First-principles data

We ran r²SCAN on the (001) surface of K2MgWO2(PO4)2 [P1] and found that its adsorption energy of H2O at a cation site is -1.38 eV, its adsorption energy of NH3 at a cation site is -1.34 eV and its relative energy of adsorption ΔEad(H2O) − ΔEad(NH3) at a surface metal or metalloid ion is -0.04 eV.
We ran r²SCAN+rVV10 on wurtzite InAs [P63mc] and found that its net spin moment is 0.00 Bohr magnetons per atom.
We ran r²SCAN on Ba2Mg(BO3)2(0001) [No. 166] and found that its surface energy is 0.44 J/m².
When Hf15ReO32 [P1] is calculated with HSE, the theoretical bandgap energy is 3.22 eV.
When Cu8Au(301) [No. 139] is calculated with r²SCAN, the surface energy is 1.44 J/m².
When Ba3ZnNb2O9 [P-3m1] is calculated with r²SCAN, the mass density is 6.49 g/cm^3, the energy above the convex hull of competing phases is -24 meV/atom and the E_coh per atom is 6.06 eV per atom. When it is measured, the density is 6.511 g/cm³ (1:2 ordered hexagonal perovskite, theoretical density from lattice parameters).
When Sr3Co2O7 [No. 68] is calculated with r²SCAN, the mass density is 5.68 g/cm^3, the energy above the convex hull of competing phases is 44 meV/atom, the E_coh per atom is 5.05 eV per atom and the N(EF) is 0.23 per eV per atom.
We ran the RPA on formation and cohesion (on r²SCAN's orbitals) on Sc3InN2 [No. 194] (remark: from fcc In) and found that its E_f (RPA) is -1.54 eV per atom.
When Ni replacing Ge in K2NiF4-type calcium orthogermanate is calculated with r²SCAN, against HSE06's band edges, the acceptor charge transition level referenced to the VBM is 1.92 eV and the deepest defect transition level, from the nearer of the VBM and CBM is 2.50 eV.
When Cu3Ru4O12 [No. 204] (wavelength: 633, thickness: 10) is calculated with r²SCAN, from the optical spectrum, the ħω_p (Drude) is 2.70 eV.
We ran r²SCAN+U on MnWO4 [P2/c] (element: O, face: (0 0 1)) and found that its surface V_O formation energy is 4.55 eV.
We ran HSE on Ga4Al2O9 [No. 165] and found that its theoretical lowest direct bandgap is 5.73 eV, its mass density is 5.72 g/cm^3 and its energy above the convex hull of competing phases is 27 meV/atom.
We ran HSEsol on CsAuSnSe3 [No. 12] and found that its volume is 33.6 Å³/atom.
When Fe4Ni3 [No. 2] is calculated with r²SCAN, the lowest antisite pair formation energy is -0.06 eV.
We ran r²SCAN+D4 on Ge2AsS2(101) [No. 12] (remark: perhaps lowered by a distortion) and found that its surface energy is 0.14 J/m².
When the (101) surface of Ag2BeSiO4 [I-4] is calculated with r²SCAN (remark: may be polar), the surface energy is 0.89 J/m².
We ran r²SCAN on the (110) surface of La2Cu2Ag [P4/mbm] and found that its surface energy is 0.98 J/m².
We ran r²SCAN+rVV10 on Ba3CaGe2 [No. 11] and found that its mass density is 4.68 g/cm^3, its energy above the convex hull of competing phases is 1 meV/atom and its E_coh per atom is 3.53 eV per atom.
When MnCoGa [I4mm] is calculated with r²SCAN, the heat of formation is -0.26 eV per atom.
When MgGeTeO6(0001) [No. 149] is calculated with r²SCAN (remark: may be polar), the surface energy is 2.26 J/m².
When ScPd6Bi [No. 225] is calculated with r²SCAN, the heat of formation is -0.52 eV per atom.
We ran r²SCAN on CaAgPO4 [No. 63] and found that its mass density is 4.49 g/cm^3, its energy above the convex hull of competing phases is 21 meV/atom and its E_coh per atom is 5.20 eV per atom.
We ran r²SCAN on InNbO3 [No. 109] and found that its mass density is 5.66 g/cm^3, its energy above the convex hull of competing phases is 60 meV/atom and its E_coh per atom is 5.74 eV per atom.
When the (110) surface of CaY2Te4 [P2/m] is calculated with r²SCAN+rVV10, the surface energy is 0.60 J/m².
When Cs3InO3 [No. 12] is calculated with r²SCAN, the net spin moment is 0.00 Bohr magnetons per atom.
When NbPd6Ag [Cmmm] is calculated with r²SCAN, the net spin moment is 0.00 Bohr magnetons per atom.
When Td-tantalum iridium telluride is calculated with r²SCAN+rVV10, the net spin moment is 0.00 Bohr magnetons per atom.
When a neutral vacancy on the Cr sublattice in spinel cadmium chromite [No. 227] is calculated with r²SCAN, the total magnetic moment change ΔM upon vacancy formation is 4 μ_B.
We ran r²SCAN on Ca3AuSn3(110) [No. 44] and found that its surface energy is 0.60 J/m².
We ran HSE on La3SbO3 [No. 12] and found that its theoretical bandgap energy is 1.30 eV.
When perovskite YRuO3 is calculated with r²SCANh, the volume is 11.4 Å³/atom.
When HoMgNi [No. 189] (pH: 7) is calculated with a Pourbaix diagram (r²SCAN, with tabulated energies of ions and oxides), the Pourbaix decomposition energy at pH 7 and 1.23 V is 6.03 eV per atom, the fraction of atoms, not counting oxygen and hydrogen, that pass into solution or the gas phase at pH 7 and a potential of 1.23 V is 100 % and the V(O-containing solid products)/V(parent) at pH 7, E = 1.23 V is 0.0.